Calculated properties

According to r2SCAN+rVV10, RhMgSi (space group Pnma, No. 62) has a mean atomic volume of 15.2 Å³/atom.

At the r2SCAN+rVV10 level, Ti2Rh5Sn (space group Pbam) shows a mean atomic volume of 14.6 Å³/atom.

At the B3LYP level, Au31InS16 (space group R-3m) shows a mean atomic volume of 26.9 Å³/atom.

At the DFT-r2SCAN level, La2SiAs (space group Cmcm, No. 63) shows a mean atomic volume of 28.4 Å³/atom.

According to r2SCAN+rVV10, Sr2Bi2S5 (space group Pnma) has a mean atomic volume of 25.9 Å³/atom.

At the DFT-r2SCAN level, Zn6Ni (space group Cmcm, No. 63) shows a mean atomic volume of 13.9 Å³/atom.

At the DFT-r2SCAN level, MoCs2S4 (space group Pnma, No. 62) shows a mean atomic volume of 34.3 Å³/atom. When it is measured, the volume is 33.24 Å³/atom (diffraction).

According to DFT-r2SCAN, ErNi2B (space group Pnma) has a mean atomic volume of 12.4 Å³/atom.

At the DFT-r2SCAN level, Nb4LiS8 (space group R3m, No. 160) shows a mean atomic volume of 19.4 Å³/atom.

At the DFT-r2SCAN level, Ni8PbTl7Na8F48 (space group P3, No. 143) shows a mean atomic volume of 13.7 Å³/atom.

According to DFT-r2SCAN, BiPtTi6 (space group Pm-3, No. 200) has a mean atomic volume of 17.1 Å³/atom.

According to DFT-r2SCAN, WY2O6 (space group P212121, No. 19) has a mean atomic volume of 13.0 Å³/atom. In experiments on it, the volume is 12.98 Å³/atom (diffraction).

At the r2SCAN+rVV10 level, SnTlRh3S2 (space group R-3m, No. 166) shows a mean atomic volume of 17.9 Å³/atom.

According to DFT-HSE06, Mo15TaY16O48 (space group P-1, No. 2) has a mean atomic volume of 12.1 Å³/atom.

At the DFT-r2SCAN level, Au2Pd3Tb (space group Cmmm, No. 65) shows a mean atomic volume of 17.3 Å³/atom.

According to r2SCAN+U, Cu3Mo2O10H2 (space group P-1, No. 2) has a mean atomic volume of 12.2 Å³/atom. As measured, it has a volume of 12.19 Å³/atom (296 K, diffraction).

At the r2SCAN+rVV10 level, Al2Sr5F16 (space group Ccce, No. 68) shows a mean atomic volume of 14.0 Å³/atom. Experimentally, it has a volume of 14.28 Å³/atom (diffraction).

According to DFT-r2SCAN, AuRbTe (space group Pmma, No. 51) has a mean atomic volume of 37.1 Å³/atom. When it is measured, the volume is 36.20 Å³/atom (diffraction).

According to DFT-HSE06, VTa8La7O8N16 (space group P1, No. 1) has a mean atomic volume of 13.1 Å³/atom.

At the vdW-DF-cx level, Ta2CTe2 (space group P-3m1, No. 164) shows a mean atomic volume of 19.2 Å³/atom.

According to DFT-r2SCAN, IrLi3 (space group Fm-3m, No. 225) has a mean atomic volume of 13.0 Å³/atom.

According to B3LYP, Si28C3O (space group I-43m) (no spin) has a mean atomic volume of 17.9 Å³/atom.

According to DFT-r2SCAN, Sc3Ir (space group Pnma) has a mean atomic volume of 21.4 Å³/atom.

At the DFT-r2SCAN level, ZnZr6N4 (space group Cmcm) shows a mean atomic volume of 14.3 Å³/atom.

At the r2SCAN+rVV10 level, Fe2Ga2S5 (space group P-3m1) shows a mean atomic volume of 18.9 Å³/atom.

At the DFT-r2SCAN level, layered antiperovskite Li7O2Br3 (space group I4/mmm, No. 139) shows a mean atomic volume of 13.9 Å³/atom. Experimentally, it has a volume of 14.66 Å³/atom (diffraction).

At the r2SCANh level, Ta3Bi8Y4SbO28 (space group P2/m, No. 10) shows a mean atomic volume of 14.0 Å³/atom.

According to DFT-r2SCAN, MnZrSi (space group Pnma, No. 62) has a mean atomic volume of 16.3 Å³/atom.

According to DFT-r2SCAN, TaCu2TlS4 (space group Ama2, No. 40) has a mean atomic volume of 23.5 Å³/atom. In experiments on TaCu2TlS4 (Ama2), the volume is 23.07 Å³/atom (diffraction).

At the r2SCAN+rVV10 level, W3TeO12 (space group P1, No. 1) shows a mean atomic volume of 12.2 Å³/atom.

According to DFT-r2SCAN, Pd3S8 (space group R-3, No. 148) has a mean atomic volume of 18.3 Å³/atom.

According to r2SCAN+rVV10, anti-Th3P4-type Bi3Gd4 has a mean atomic volume of 29.9 Å³/atom.